strontium hydride iodide (P4/nmm) by HSE06+D3 => lattice constant a 4.264 Å, lattice constant c 8.883 Å [expt.: a = 4.371, c = 8.45 Å (PbFCl type)]
ferroelectric LiTaO3 (R3c), Fe substituting for Li, 1 in 8 by r2SCAN => lattice constant a 5.148 Å, lattice constant c 13.83 Å, change in volume per atom 0.674 %
LaYAgCu (F-43m), Ca substituting for Y, 1 in 8 by PBEsol => lattice constant a 7.215 Å, mean distance from the doped site to its 8 nearest neighbours 3.216 Å, change in volume per atom 0.462 %
Hf2S2Se4Ti, substitutional Bi impurity at the S site in a sheet, 1 in 6 by r2SCAN => lattice constant a 3.678 Å, lattice constant b 18.97 Å, height between the outermost atoms 3.684 Å, mean distance from the doped site to its 3 nearest neighbours 3.072 Å, change in area per atom -0.293 %
L12 FePd3 (Pm-3m), substitutional Ni impurity at the Fe site, 12.5% Ni by PBEsol => lattice constant a 3.821 Å, mean distance from the doped site to its 12 nearest neighbours 2.704 Å, change in volume per atom -0.402 %
double perovskite strontium aluminum niobate, substitutional Co impurity at the Nb site, 1 in 4 by r2SCAN => lattice constant a 7.731 Å, mean distance from the doped site to its 6 nearest neighbours 1.878 Å, change in volume per atom -2.143 %
caesium tetraiodoferrate(III) (P21/c) by r2SCAN (remark: not the ground state) => lattice constant a 7.401 Å, lattice constant b 18.66 Å, lattice constant c 8.451 Å, β of the conventional cell 107.7 ° [expt.: a = 7.237, b = 18.269, c = 8.266 Å (crystal structure determination, on the paper's own axes)]
AgLa3Mg2 (P4/mmm), substitutional Au impurity at the Ag site, 1 in 4 by r2SCAN => lattice constant a 3.933 Å, lattice constant c 11.65 Å, mean distance from the doped site to its 8 nearest neighbours 3.279 Å, change in volume per atom -0.383 %
Ag6Al (R-3) by r2SCAN => lattice constant a 7.633 Å, lattice constant c 7.059 Å, density 9.430 g/cm³, mean distance to the nearest neighbour 2.822 Å, mean distance from Ag to its 12 nearest neighbours 2.887 Å
Mg8SeTe7 (Pmm2) by HSE06 => lattice constant a 4.526 Å, lattice constant b 9.060 Å, lattice constant c 12.78 Å, density 3.698 g/cm³, mean distance to the nearest neighbour 2.743 Å, mean distance from Mg to its 4 nearest neighbours 2.772 Å
Hf2SiAsTe2, sheet by r2SCAN => lattice constant a 3.714 Å, height between the outermost atoms 6.883 Å
Ag4O4STe (P213), substitutional Pb impurity at the Ag site (3-fold site), 1 in 16 by r2SCAN => lattice constant a 8.877 Å, mean distance from the doped site to its 3 nearest neighbours 2.377 Å, change in volume per atom 4.752 %
ordered AlP0.5As0.5 (R3), substitutional Zn impurity at the Al site (site 3 of 4), 1 in 16 by r2SCAN => lattice constant a 9.667 Å, lattice constant c 11.84 Å, mean distance from the doped site to its 4 nearest neighbours 2.460 Å, change in volume per atom -0.440 %
Al6IrNi4Pt (P1) by r2SCAN => lattice constant a 2.913 Å, lattice constant b 6.527 Å, lattice constant c 8.287 Å
InGaAl3P5 (P1) by r2SCAN => lattice constant a 3.925 Å, lattice constant b 5.560 Å, lattice constant c 10.39 Å
RuSi2Sr, (010)-cut slab, about 8 Å thick (on the ordered crystal's own axes) by PBEsol => lattice constant a 4.605 Å, lattice constant b 8.355 Å, mean distance to the nearest neighbour 2.536 Å, height between the outermost atoms 6.492 Å